Computed values

At the r2SCAN level, Co3Ag3In2Bi2 in Pmm2 shows a density of states within about 0.2 eV of the Fermi level of 0.419 states/eV per atom, a spin polarisation near the Fermi level of -29.69 % and a largest spin moment on one atom of 1.590 μB.
According to PBEsol, CsBi2 in Fd-3m has a formation energy of -0.33 eV/atom.
At the EAM (force field) level, Fe₂PtNi₉ intermetallic in P4/mmm, No. 123 (+2% biaxial strain in the (001) plane) shows a volume of 11.2 Å³/atom.
At the r2SCAN level, K₄SbTaO₆ in P3, No. 143 shows a bulk modulus of 45 GPa.
At the PBE level, lanthanum yttrium oxide (La₃YO₆) in Cm, No. 8 (remark: doubtful: it includes the strain energy of another functional's geometry) shows a formation energy of -3.32 eV/atom.
At the PBE level, ordered GaP₀.₂As₀.₈ in I4̄m2, No. 119 shows a hole mass (harmonic mean over directions) of 0.069 m_e.
According to rev-vdW-DF2, C in Fd3̄m, No. 227 has a shear modulus (Hill average) of 516.9 GPa, a Young's modulus (Hill average) of 1110 GPa, an energy relative to the P63/mmc structure of 40.30 meV/atom, a Poisson's ratio (Hill average) of 0.074 and a Vickers hardness (empirical estimate) of 78.04 GPa. Experiment gives it a shear modulus of 532.6 GPa (diamond, single crystal, GHz-ultrasonic interferometry), a Young's modulus of 1000 GPa (diamond), a Poisson's ratio of 0.069 (diamond, polycrystal, CVD) and a microindentation hardness of 100 GPa (diamond).
According to LDA, IrCuAs2I2 in P21/c (remark: without LO-TO splitting) has a highest zone-center phonon of 252 cm-1.